AgIn₃As₂Te₂ [P4̄m2] | HSEsol | theoretical energy gap: 0.40 eV
Sn₂Te₃ (tin telluride) [Pnma] | DFT (r2SCAN) | ρ: 6.01 g/cm³ | E_compound − E_competing phases: 38 meV atom⁻¹ | atomization energy per atom: 2.85 eV/atom | DOS at the Fermi level: 0.09 per eV per atom
ordered In₀.₅GaAl₀.₅O₃ [C2/c] | DD-RSH-CAM with spin-orbit coupling | theoretical energy gap: 5.38 eV
Zr₅Al₂C₃ (zirconium aluminum carbide) [R3̄m] | DFT (r2SCAN) | atomic volume: 16.6 Å³/atom
Lu₄Ru₇Ge₆ (lutetium ruthenium germanide) [Im3̄m] | DFT (r2SCAN) | ρ: 10.92 g/cm³ | E_compound − E_competing phases: 6 meV atom⁻¹ | atomization energy per atom: 5.61 eV/atom | DOS at the Fermi level: 0.67 per eV per atom
MgIn2O4 [Imma] | harmonic phonons in HSE06 (as a correction to r²SCAN's) | per-axis RMS thermal displacement of O atoms at 298 K from HSE06: 0.076 angstrom | HSE06 oxygen phonon band center: 438 cm⁻¹
Sr₃Al₂As₄ (strontium aluminum arsenide) [C2/c] | hybrid DFT (HSE06) | theoretical minimum direct energy gap: 1.80 eV
calcite-type VBO₃ [R3̄c] | hybrid DFT (HSE06) | phonon mean free path at 50% cumulative lattice thermal conductivity at room temperature (BTE, HSE06): 45.5 nm | proportion of heat-carrying phonon scattering due to 4-phonon interactions at room temperature (Peierls-Boltzmann equation, HSE06 hybrid functional): 3.2 % | κL/κL,bulk for a grain size of 50 nm (HSE06, 300 K): 50.4 %
NaGaSi2O6 [C2/c] | DFT (r2SCAN) | atomic volume: 10.4 Å³/atom [expt.: volume = 10.43 Å³/atom (295 K, diffraction)]
anatase-type ZrO₂ [I4₁/amd] | r²SCANh | theoretical energy gap: 5.38 eV [expt.: ZrO2 (phase not stated): band gap = 5.8 eV (gate oxide)]
PuVSi₃ (plutonium vanadium silicide) [P6₃/mmc] | DFT (r2SCAN) | ΔEf: -0.58 eV/atom
OsSbSe [P2₁/c] | r²SCAN+rVV10 | shear modulus: 100 GPa | Young's modulus E: 246 GPa
Ta₂Te (tantalum telluride) [P4/nmm] | isotropic Eliashberg theory in PBEsol, with spin-orbit coupling | isotropic Eliashberg Tc with SOC: 2.4 K
Mn-Ni-Sn compound Mn₅Ni₈Sn₃ [R3̄m] | DFT (r2SCAN) | ρ: 8.55 g/cm³ | E_compound − E_competing phases: 22 meV atom⁻¹ | atomization energy per atom: 4.19 eV/atom | DOS at the Fermi level: 0.56 per eV per atom
Ca₂MgO₃ (calcium magnesium oxide) [P3̄m1] | r²SCAN0 | theoretical minimum direct energy gap: 7.36 eV | ρ: 3.49 g/cm³ | E_compound − E_competing phases: 89 meV atom⁻¹
Ce₆ScO₁₂ (cerium scandium oxide) [R3̄] | hybrid DFT (HSE06) | theoretical energy gap: 0.18 eV
Pd-Cd-In compound Pd₅Cd₂In [I4/mmm] | r²SCAN+rVV10 | ρ: 11.18 g/cm³ | E_compound − E_competing phases: 12 meV atom⁻¹ | atomization energy per atom: 3.92 eV/atom | DOS at the Fermi level: 0.30 per eV per atom
La2MgNiO6 [R-3], temperature: 300 | DFT (PBEsol) | κ_lat,c (300 K, BTE, PBEsol): 2.49 W/mK
Ru₂GeP [P2₁/m], spin-orbit: if heavy | DFT (r2SCAN) | r2SCAN logarithmically averaged phonon energy ħω_log, with the spin-orbit coupling correction if any: 21.6 meV | λ × mean-squared phonon energy from r2SCAN (SOC correction included, if any): 174 meV²
BaThN₂ (barium thorium nitride) [P6₃/mmc] | DFT (r2SCAN) | ρ: 8.40 g/cm³ | E_compound − E_competing phases: -98 meV atom⁻¹ | atomization energy per atom: 5.81 eV/atom
NdHfSbO₆ [P312], temperature: 300, grain: 20, mass of: Hf, mass: 122.0 | Boltzmann equation in r²SCAN, with Hf's mass set to 122 | r2SCAN Boltzmann-transport lattice thermal conductivity κ_lat at room temperature, averaged over x, y and z, with the mass of one element artificially changed: 7.30 W/mK | largest principal value of the r2SCAN BTE lattice thermal conductivity tensor at room temperature with the mass of one element artificially altered: 7.99 W/mK | lowest directional κL at room temperature (r2SCAN, phonon BTE, mass of one element altered): 5.91 W/mK | κL,max/κL,min at room temperature (r²SCAN, BTE, mass of one element modified): 1.35 | direction-averaged κL at room temperature without isotope scattering (r2SCAN phonon BTE, modified atomic mass for one element): 7.36 W/mK | mean relative phonon linewidth at room temperature (BTE, r2SCAN, one element's mass changed): 1.25 %
MgSb₂Te₄ [R3̄m] | r²SCAN+rVV10 | ΔEf: -0.37 eV/atom
B20 RuGe [P2₁3] | DFT (r2SCAN) | ΔEf: -0.26 eV/atom
ordered FeGa₀.₂Al₀.₈ [P4/mmm] | DFT (r2SCAN) | bulk modulus K: 141 GPa